Y2CoVN4 [P2_1/c, no. 14] by DFT (r2SCAN) => volume 12.1 Å³ per atom
LiZn2O2F [Cmc21] by DFT (r2SCAN) => volume 11.6 Å³ per atom
CaYAl2Ta4O12 [Pmmm, no. 47] by r2SCANh => volume 11.4 Å³ per atom
Fe4O7 [C2/c, no. 15] by r2SCAN+U => volume 10.2 Å³ per atom
Pd3H2 [R-3c, no. 167] by DFT (r2SCAN) => volume 10.1 Å³ per atom
MgNb3Fe2Co2Al16 [P4/mmm, no. 123] by DFT (r2SCAN) => volume 14.7 Å³ per atom
CaCr2Bi2 [I4/mmm, no. 139] by DFT (r2SCAN) => volume 26.1 Å³ per atom
Ta4Si [C2/m, no. 12] by DFT (r2SCAN) => volume 17.2 Å³ per atom
Be4Ga2Ge3SiN10 [P2_1, no. 4] by r2SCANh => volume 9.4 Å³ per atom
ZnIn2SnSb4 [P-42c] by r2SCAN+rVV10 => volume 32.8 Å³ per atom
Sr4CuO5 [R-3m, no. 166] by DFT (r2SCAN) => volume 17.4 Å³ per atom
LiFeSe2 [P-42m, no. 111] by r2SCAN+rVV10 => volume 24.7 Å³ per atom
BaSnMoO6 [P2_1/m, no. 11] by DFT (r2SCAN) => volume 17.6 Å³ per atom
CaBi2ZrS6 [C2/c, no. 15] by DFT (r2SCAN) => volume 26.8 Å³ per atom
niobium arsenide (NbAs) [P-6m2, no. 187] by r2SCAN+rVV10 => volume 17.4 Å³ per atom [observed: NbAs (I41md): volume 17.39 Å³/atom (diffraction)]
BaGa4C5 [P21/m] by r2SCAN+rVV10 => volume 16.0 Å³ per atom
VWNi2 [Cmmm, no. 65] by DFT (r2SCAN) => volume 12.4 Å³ per atom
Mo3B4O15 [Pm, no. 6] by DFT (r2SCAN) => volume 12.4 Å³ per atom
Dy3Mn2Si3 [Cmcm] by DFT (r2SCAN) => volume 19.6 Å³ per atom
Zn2HfGeO6 [P42/mcm] by DFT (r2SCAN) => volume 11.4 Å³ per atom
Mn(NH2)2 [I-42d] by r2SCAN+rVV10 => volume 9.3 Å³ per atom [observed: Mn(NH2)2 (I41/acd): volume 9.42 Å³/atom (diffraction)]
SRO (SrRuO3) [P6_3/mmc, no. 194] by DFT (r2SCAN) => volume 12.6 Å³ per atom [observed: SrRuO3 (Pnma): volume 12.08 Å³/atom (diffraction)]
Ir2WTe6 [P-1, no. 2] by r2SCAN+rVV10 => volume 25.4 Å³ per atom
Sc2HfSi [P6_3/mmc, no. 194] by DFT (r2SCAN) => volume 20.4 Å³ per atom